Calculated properties

Mn₂SnW (#225), +3.6% biaxial strain in the (001) plane by PBE -> atomic volume 14.8 Å^3/atom [expt.: unstrained Mn2SnW (Fm-3m): volume 15.75 Å³/atom (diffraction)]
Nb₂O₈TiW (#6) by MACE-MPA-0 (machine-learned potential) -> atomic volume 12.0 Å^3/atom
CoGe₄Ni₂Ru (#6) by PBE -> atomic volume 14.1 Å^3/atom
S₂Se₄Sn₃ (#164), P-3m1 order with 17% unlike pairs by PBE+D3(BJ) -> atomic volume 24.4 Å^3/atom
AlAs₂Ga₃P₂ (#25), +2% uniaxial strain along [001] by PET-OMat-S (machine-learned potential) -> atomic volume 22.4 Å^3/atom
NaS₂Yb (#166), +1% uniaxial strain along [0001] by LAK -> atomic volume 22.1 Å^3/atom [expt.: unstrained NaS2Yb (R-3m): volume 21.68 Å³/atom (293 K, diffraction)]
cotunnite-type titanium dioxide by r²SCAN -> atomic volume 8.5 Å^3/atom [expt.: TiO2 (P42/mnm): volume 10.41 Å³/atom (diffraction)]
HfO₆Sr₂Zr (#99) by PBEsol -> atomic volume 14.0 Å^3/atom
AlBi₂O₆Sc (#123) by vdW-DF-cx -> atomic volume 11.9 Å^3/atom
NbO₆SnSr₂ (#123), at 4 GPa by MACE-MPA-0 (machine-learned potential) -> atomic volume 13.5 Å^3/atom
C₂GaInY₆ (#225) by PBEsol -> atomic volume 22.6 Å^3/atom
BiS₂Sb (#156) by PBE+D3(BJ) -> atomic volume 25.7 Å^3/atom
NaHgP (P63mc) by r²SCAN+D3(BJ) -> atomic volume 24.8 Å^3/atom
Sc7V (P-6m2) by PET-OMat-S (machine-learned potential) -> atomic volume 23.2 Å^3/atom
CaCd₂P₂ (#164), at 6 GPa by PBEsol -> atomic volume 20.1 Å^3/atom [expt.: CaCd2P2 (P-3m1) at ambient pressure: volume 22.28 Å³/atom (diffraction)]
CoFe₃NiPd (#8) by SevenNet-l3i5 (machine-learned potential) -> atomic volume 12.3 Å^3/atom
ZrPtS4 (P2/m) by PET-MAD-S 1.6+D3(BJ) (machine-learned potential) -> atomic volume 20.8 Å^3/atom
GaInO₃ (#146) by PBE -> atomic volume 12.5 Å^3/atom [expt.: GaInO3 (P63/mmc): volume 11.42 Å³/atom (diffraction)]
TiTaWCo9 (P3m1), -1.2% uniaxial strain along [0001] by PET-OMat-S (machine-learned potential) -> atomic volume 11.6 Å^3/atom
AuCoSn₈ (#21), -3% uniaxial strain along [100] by PBEsol -> atomic volume 22.9 Å^3/atom
HfN₂Ti₃ (#38), -0.5% uniaxial strain along [010] by RPBE -> atomic volume 13.5 Å^3/atom
AlN₂Sc (#8), -0.5% biaxial strain in the (010) plane by PET-MAD-S 1.6+D3(BJ) (machine-learned potential) -> atomic volume 12.1 Å^3/atom
La2YAlO6 (Pm) by PBE -> atomic volume 17.3 Å^3/atom
LiSb₂SnTl (#115) by PBE -> atomic volume 35.6 Å^3/atom